LiH3N3C3O3Cl in R3m | LDA | atomic volume 11 Å³/atom; vs expt.: volume = 11.57 Å³/atom (298 K, diffraction)
orthorhombic SbInO3 in Pnma | evGW0@r2SCAN | calculated minimum direct energy gap 3.223 eV
hexagonal manganese chromium boride MnCrB4 in P6/mmm | HSE06 (remark: doubtful) | formation energy per atom -0.2 eV atom⁻¹
monoclinic BaLaNiAsO6 in Cm | GAM | magnetic moment 0.2 μB per atom
tetragonal Pt4CuZn3 intermetallic in I4/mmm | PBEsol | frequency of the lowest Γ-point optical mode (negative values denote imaginary frequencies) 79.93 cm^-1
rhombohedral manganese zirconium oxide MnZrO3 in R3c | LDA | calculated E_g 1.6 eV
orthorhombic cobalt nickel silicide CoNiSi4 in Pmmn, +3% biaxial (100) strain at constant perpendicular cell length | MACE-MPA-0 (machine-learned potential) | strain energy per atom 27.20 meV per atom | average of the two in-plane principal stresses (tension taken as positive) 9.937 GPa
tetragonal magnesium copper tungsten nitride MgCu2WN4 in I-42m | PBEsol+DMFT | long-time d-shell moment in the paramagnet (maximum over sites) 0.025 μ_B | largest instantaneous d-electron local moment 0.489 μ_B | mass enhancement factor 1.014
orthorhombic Co10Au2In3Bi intermetallic in Pmmm | r2SCAN | formation energy per atom 0.3 eV atom⁻¹
trigonal antimony selenide bromide in P3m1 | HSE06+BSE | median optical transition energy E_med 3.401 eV
cubic Ir7Al intermetallic in Fm-3m | WC | calculated E_g 0.0 eV
triclinic AlSeCl7 in P1 | rev-vdW-DF2 | formation energy per atom -1.0 eV atom⁻¹
orthorhombic lanthanum indium mercury telluride LaInHgTe3 in Cmcm | r2SCAN | conduction-band effective mass 0.38 m₀
orthorhombic yttrium gallium aluminum nitride YGa3Al2N6 in C222 | WC | conduction-band effective mass 0.24 m₀
rhombohedral sodium mercury manganese chloride Na2HgMnCl6 in R3 | DD-r2SCANH | maximum spin magnetic moment on a single atom 4.580 μ_B
tetragonal tantalum zirconium titanium oxide TaZrTi2O8 in P422 | PBEsol | formation energy per atom -3.1 eV atom⁻¹